DFT results

DFT-PBEsol predicts that hexagonal LaIrGe (P63/mmc) has a bulk elastic modulus of 113 GPa.
DFT-HSE06 predicts that orthorhombic Zr4CN (Cmmm) ((010) in-plane biaxial strain of +1%) has a computed band gap of 0.00 eV.
DFT-PBEsol gives monoclinic Li2ThGeSe2S2 (P2/m) a V/N of 21.5 A^3/atom.
revPBE0 predicts that cubic In4P3Bi (P-43m) has a computed band gap of 0.83 eV.
HISS predicts that tetragonal Sr2Ca (I4/mmm) has a computed band gap of 0.00 eV.
HISS+SOC gives rhombohedral GaAlAsSb (R3m) a computed band gap of 0.44 eV.
DFT-r2SCAN gives trigonal Sr2MgSe3 (P-3m1) a computed band gap of 2.68 eV.
DFT-PBEsol predicts that Zn3HgSn8 (Pm-3m) has a V/N of 25.3 A^3/atom.
mBJ predicts that monoclinic BiSbSTe2 (Cm) (-1% [010] uniaxial strain) has a computed lowest direct bandgap of 0.781 eV.
As measured, unstrained MnN (I4/mmm) has a = 2.994, c = 4.175 Å (synchrotron powder X-ray diffraction). DFT-r2SCAN predicts that tetragonal MnN (-3% [110] uniaxial strain) has a unit cell dimension a of 2.953 angstrom, a cell parameter along the c axis of 4.159 angstrom, a theoretical density of 6.317 g/cm3, an average nearest-neighbor distance of 2.041 angstrom, a shortest N–neighbor distance in the first coordination shell of 2.041 angstrom and a longest N bond length in the first coordination shell of 2.134 angstrom.
DFT-HSE06 predicts that Zn2ScPd3 (P4/mmm) (remark: doubtful: it includes the strain energy of another functional's geometry) has a ΔE_f of -0.85 eV/atom.
DFT-HSE06 gives rhombohedral Ti2GeN (R-3m) a computed band gap of 0.00 eV.
DFT-PBEsol gives monoclinic SrV2O6 (C2/m) (using the BaV2O6 cell parameters) a lowest optical-branch frequency at the BZ center (negative for an imaginary mode) of 86.94 cm⁻¹.
HSE12 gives trigonal BaSrZn2In2 (P-3m1) an elastic constant C33 of 49.84 GPa, an elastic constant C44 of 19.66 GPa, a ν_H of 0.214, a longitudinal wave velocity of the polycrystalline aggregate of 3.507 km/s, a S-wave velocity of the polycrystalline material of 2.114 km/s and a Debye temperature (elastic) of 225.6 K.
MGGAC predicts that hexagonal FrMnBr3 (P63/mmc) (remark: not the ground state) has a maximum atom-resolved spin moment of 4.578 μB.
DFT-r2SCAN gives monoclinic Ag2HgSnSTe3 (Cm) a unit cell dimension a of 8.813 angstrom, a b-axis length of 9.001 angstrom, a cell parameter along the c axis of 7.682 angstrom, a theoretical density of 6.285 g/cm3, an average nearest-neighbor distance of 2.630 angstrom and a lattice parameter β (conventional cell) of 124.6 deg.
PET-OMAD-S (machine-learned potential) predicts that tetragonal TaRuN (P4/nmm) has a bulk elastic modulus of 302 GPa.
MACE-MPA-0 (machine-learned potential) predicts that rhombohedral MgSnTe2 (R-3m) has a polycrystalline shear modulus in the Voigt-Reuss-Hill approximation of 22.89 GPa, a VRH-averaged elastic modulus E of 57.83 GPa, an elastic constant C11 of 66.78 GPa, an elastic constant C12 of 23.54 GPa, an elastic constant C13 of 29.40 GPa and an elastic constant C33 of 68.77 GPa.
DFT-r2SCAN gives monoclinic Au10InSn (C2/m) a lowest optical-branch frequency at the BZ center (negative for an imaginary mode) of 31.23 cm⁻¹.
DFT-r2SCAN gives cubic Pt2Al (Fm-3m) a theoretical density of 14.38 g/cm3, an average nearest-neighbor distance of 2.501 angstrom, a unit cell dimension a of 5.775 angstrom and an average Pt-site bond length (4 nearest neighbors) of 2.501 angstrom.
DFT-PBEsol gives CuAl3 (P2/c) a V/N of 14.7 A^3/atom.
HISS+SOC predicts that triclinic LiMgSc2Pt2 (P-1) has a near-Fermi-level density of states (DOS, window half-width ≈ 0.4 eV) of 0.467 states/eV per atom and an energy relative to the composition-weighted average of MgScPt and LiScPt in their Cmcm forms of 0.163 meV per atom.
r²SCAN+rVV10 gives tetragonal TiNb2Si2 (P4/mbm) a near-Fermi-level density of states (DOS, window half-width ≈ 0.2 eV) of 0.246 states/eV per atom.
DFT-PBEsol gives rhombohedral PtHgF6 (R-3) (remark: doubtful: two programs disagree under PBEsol) a hole effective mass m_h* harmonically averaged over directions of 3.099 m_0.
DFT-HSE06 predicts that orthorhombic LaIrCu (Imma) has a near-Fermi-level density of states (DOS, window half-width ≈ 0.2 eV) of 0.260 states/eV per atom.
DSH gives cubic Ba2LaVO6 (Fm-3m) a computed lowest direct bandgap of 3.896 eV.
DFT-HSE06 gives tetragonal La2SrIn (P4/mmm) a computed band gap of 0.00 eV.
DFT-HSE06 predicts that tetragonal ordered Mg0.2Cd0.8Te (I-4m2) has a computed lowest direct bandgap of 1.807 eV.
PET-OMAD-S (machine-learned potential) predicts that MgMoN2 (P63/mmc) (+4.5% biaxial strain in the (10-10) plane, other dimensions held) has a strain energy of 67.07 meV per atom and an average in-plane normal stress (+ tensile, − compressive) of 22.47 GPa.
SOGGA11-X gives rhombohedral ordered Ba0.5Ca0.5S (R-3m) a computed lowest direct bandgap of 5.433 eV.
MACE-MPA-0 (machine-learned potential) predicts that rhombohedral CaNi2Cd (R-3m) (using the BaNi2Cd cell parameters) (remark: without LO-TO splitting) has a highest optical phonon frequency at Γ of 199 cm⁻¹.
PET-OMAD-S (machine-learned potential) predicts that tetragonal RbLiGa2S4 (I-4) (under biaxial strain of +3% in the (100) plane, other dimensions fixed) has a lowest optical-branch frequency at the BZ center (negative for an imaginary mode) of -44.74 cm⁻¹.